| compound | space group | case | functional | result | expt. |
|---|---|---|---|---|---|
| Au2Cu8Si | C2/m, #12 | - | DFT-r2SCAN | length of lattice vector a 13.28 Å; cell parameter along the b axis 3.751 Å; c 5.853 Å; mass per unit volume 11.05 g cm⁻³; mean distance to the closest neighbouring atom 2.504 Å; ∠(a, c) of the conventional cell 106.4 ° | - |
| ordered CdS0.4Se0.6 | Cm, #8 | - | DFT-r2SCAN | length of lattice vector a 14.15 Å; cell parameter along the b axis 4.269 Å; c 10.46 Å; mass per unit volume 5.218 g cm⁻³; mean distance to the closest neighbouring atom 2.591 Å; ∠(a, c) of the conventional cell 119.6 ° | - |
| HfNbNiGe2 | C2/m, #12 | Al replacing Ni (Al(Ni)), 1 out of 6 | DFT-r2SCAN | length of lattice vector a 9.782 Å; cell parameter along the b axis 3.871 Å; c 9.511 Å; doped-site bond distance d_avg, averaged over the 4 nearest neighbours 2.489 Å; change in average atomic volume 1.195 % | - |
| B2 VRu | Pm-3m | - | DFT-r2SCAN | length of lattice vector a 2.986 Å | a = 2.99 Å (diffraction) |
| Ta3Nb3W2C4 | P3m1, #156 | P replacing C (P(C)) (next to 3 Nb and 3 W), 1 out of 16 | DFT-r2SCAN | length of lattice vector a 3.125 Å; c 19.50 Å; doped-site bond distance d_avg, averaged over the 6 nearest neighbours 2.295 Å; change in average atomic volume 1.463 % | - |
| AlB2-type chromium diboride | - | Sn replacing Cr (Sn(Cr)), dopant: Sn, 12.5% | DFT-r2SCAN | length of lattice vector a 2.998 Å; c 3.199 Å; doped-site bond distance d_avg, averaged over the 12 nearest neighbours 2.437 Å; change in average atomic volume 5.891 % | - |
| Co11Si5 | Pm-3m | - | DFT-PBEsol | length of lattice vector a 5.497 Å; mass per unit volume 7.883 g cm⁻³; mean distance to the closest neighbouring atom 2.352 Å; average distance from Si to its 8 nearest neighbors 2.369 Å | - |
| LaYO2Te | I4mm, #107 | - | DFT-r2SCAN | length of lattice vector a 4.024 Å; c 12.85 Å | - |
| β-dimagnesium silicate | - | Se replacing Si (Se(Si)), 1 out of 4 | DFT-HSE06 | length of lattice vector a 5.675 Å; cell parameter along the b axis 12.00 Å; c 8.203 Å; doped-site bond distance d_avg, averaged over the 4 nearest neighbours 1.888 Å; change in average atomic volume 4.015 % | - |
| wurtzite indium monoarsenide | P63mc, #186 | Ge replacing In (Ge(In)), 1 out of 18 | DFT-r2SCAN | length of lattice vector a 4.316 Å; c 7.040 Å; doped-site bond distance d_avg, averaged over the 4 nearest neighbours 2.533 Å; change in average atomic volume -0.279 % | - |
| PtPd3Al3Ge | R3 | Li substituting for Pd, 1 in 12 | DFT-r2SCAN | length of lattice vector a 6.944 Å; c 8.393 Å; doped-site bond distance d_avg, averaged over the 13 nearest neighbours 2.792 Å; change in average atomic volume 0.077 % | - |
| SrRu2O6 | P-31m, #162 | Mg replacing Ru (Mg(Ru)), dopant: Mg, 16.7% | DFT-r2SCAN | length of lattice vector a 5.220 Å; c 5.203 Å; doped-site bond distance d_avg, averaged over the 6 nearest neighbours 2.062 Å; change in average atomic volume -0.096 % | - |
| Cd11RuTe12 | C2, #5 | - | DFT-PBEsol | length of lattice vector a 15.53 Å; cell parameter along the b axis 8.998 Å; c 10.19 Å | - |
| BaAg2Ge2 | I4/mmm, #139 | - | DFT-r2SCAN | length of lattice vector a 4.630 Å; c 10.72 Å | a = 4.58, c = 10.69 Å (diffraction) |
| titanium monoboride | Pnma, #62 | Se replacing B (Se(B)), 1 out of 16 | DFT-r2SCAN | length of lattice vector a 6.159 Å; cell parameter along the b axis 3.079 Å; c 4.590 Å; doped-site bond distance d_avg, averaged over the 2 nearest neighbours 2.159 Å; change in average atomic volume 2.694 % | - |
| Y6ZnTe3S2 | C2/m | - | DFT-r2SCAN | length of lattice vector a 7.163 Å; cell parameter along the b axis 12.38 Å; c 7.412 Å | - |